How well do first-principles methods describe Ho(TeO3)Cl (Pnma)?

Volume. Calculations give 18.79 Å³/atom with r²SCAN+rVV10 and 19.28 Å³/atom with r2SCAN. Measurements give 19.18 Å³/atom (diffraction).